crystal & symmetry & system & theory & remark & result & experimental value \\
\hline
AlCuSi$_2$N$_4$ & #82 & Pb$_{Al}$ center, 1 in 4 & MACE-MPA-0 (machine-learned potential) & - & energy of substitution 5.26 eV & - \\
BiSbSeTe$_2$ & #6 & 2D form, 2 layers & rev-vdW-DF2 & - & calculated band gap 0.35 eV & - \\
chalcopyrite CuInSe2 & I-42d & (110) surface, 8.3 Å film & AM05 & - & IP 4.94 eV & CuInSe2 (I-42d): ionisation energy = 5.65 eV (single crystal, (011) face, photoelectron spectroscopy) \\
PbLi$_2$GeS$_4$ & #121 & (100) surface, 9.7 Å film & r2SCAN & - & calculated E$_g$^dir 2.354 eV & - \\
AlB$_3$N$_4$ & #6 & v$_{N}^{0}$ center (site 1 of 4), 32-atom cell & rev-vdW-DF2 & - & total spin moment per cell 0.999 μB; highest spin moment of any atom 0.124 μB & - \\
zinc-blende TaC & - & (110) surface, 8.4 Å film & LDA & - & mean distance to the closest neighbouring atom 2.023 Å; film thickness t from the outermost nuclear positions 6.859 Å; shortest interatomic distance d$_{min}$ 1.998 Å & - \\
Cu$_2$Sb$_2$Se$_5$ & #164 & 2D form, 1 layer & PBE+D3(BJ) & - & electronic density of states near the Fermi level (within about 0.2 eV) 0.595 states/eV per atom & - \\
ordered Si$_{0.25}$Ge$_{0.75}$ & #156 & (11$\bar{2}$0) surface, 4.0 Å film, hydrogen-capped & r2SCAN & - & calculated E$_g$^dir 3.282 eV & - \\
Ta6AsP5 & P-62m & - & PBEsol & - & ρ 11.62 g/cm³; mean distance to the closest neighbouring atom 2.514 Å; cell length a 5.673 Å; c-axis length 6.746 Å; mean interatomic distance between arsenic and its 6 nearest neighbouring atoms 2.587 Å; mean interatomic distance between phosphorus and its 6 nearest neighbouring atoms 2.524 Å & - \\
K2Se3 & Cc & neutral Se interstitial, 30-atom cell & r2SCAN & - & calculated largest gap near E$_F$ 0.983 eV; calculated gap between the highest occupied and lowest unoccupied levels 0.983 eV & - \\
ScInN2 & R-3m & neutral Sc vacancy, 28-atom cell, from the pure elements & SevenNet-0 (machine-learned potential) & - & E$_{form}$ 5.77 eV & - \\
RuVTiC & #164 & Cl$_{C}$ center (next to 6 Ti), 1 in 8 & r2SCAN+SOC & doubtful: it includes the strain energy of another functional's geometry & energy of substitution 2.01 eV & - \\
Al & - & (10$\bar{1}$0) surface slab, about 7 Å thick, with Ag for the outermost Al & PBE & doubtful & electronic density of states near the Fermi level (within about 0.2 eV) 0.408 states/eV per atom & - \\
ordered ZrPtSi$_{0.5}$Ge$_{1.5}$ & #25 & - & MACE-MPA-0 (machine-learned potential) & - & Voigt–Reuss–Hill shear modulus 53.52 GPa; E$_{VRH}$ 141.2 GPa; highest zone-center phonon frequency of the computed cell 251.3 cm-1; ν (Hill average) 0.319; polycrystalline longitudinal elastic wave velocity v$_l$ 4.538 km/s; polycrystalline shear wave velocity 2.341 km/s & - \\
In2AlPAs2 & Cm & - & HSE06 & - & calculated largest gap near E$_F$ 1.230 eV; calculated gap between the highest occupied and lowest unoccupied levels 1.230 eV & - \\
CdGePAs & #160 & (11$\bar{2}$0) surface, 4.1 Å film & PBE & doubtful: it includes the strain energy of another functional's geometry & specific surface energy 0.16 J m-2 & - \\
wurtzite AlN & P63mc & (10-10) surface, 5.4 Å film & PBEsol & - & IP 5.72 eV & AlN (P63mc): ionisation energy = 9.5 eV (air-exposed epitaxial film, unchanged after sputter and anneal, synchrotron ARUPS) \\
BN & Fmm2 & sheet, 3 layers & HSE03 & - & E$_{vac}$ − E$_{CBM}$ 1.48 eV & BN (cubic, F-43m): electron affinity = -0.3 eV \\
BaAl4 & I4/mmm & (100) surface, 13.6 Å film & PBEsol+D3(BJ) & doubtful: it includes the strain energy of another functional's geometry & specific surface energy 1.19 J m-2 & - \\
InScO$_3$ & #12 & (100) surface, 5.8 Å film & LDA & - & IP 6.94 eV & - \\
Ti$_2$PbBaO$_6$ & #107 & Sb$_{Pb}$ center, 1 in 4 & PBEsol & doubtful & energy of substitution 0.92 eV & - \\
TiO$_2$ & #154 & - & PET-OMAD-S+D3(BJ) (machine-learned potential) & - & cell volume per atom 16.8 Å^3/atom & TiO2 (P42/mnm): volume = 10.39 Å³/atom (300 K, diffraction) \\
zinc-blende GaP & #216 & - & PBEsol & - & polycrystalline longitudinal elastic wave velocity v$_l$ 6.111 km/s; polycrystalline shear wave velocity 3.573 km/s; elastic-constant Debye temperature T$_D$ 434.1 K & longitudinal speed of sound = 6.3 km/s, transverse speed of sound = 3.75 km/s, Debye temperature = 446 K (300 K) \\
rutile VO$_2$ & - & (100) surface, 9.2 Å film & PBE & - & work function 5.75 eV & VO2 (P21/c): work function = 4.81 eV \\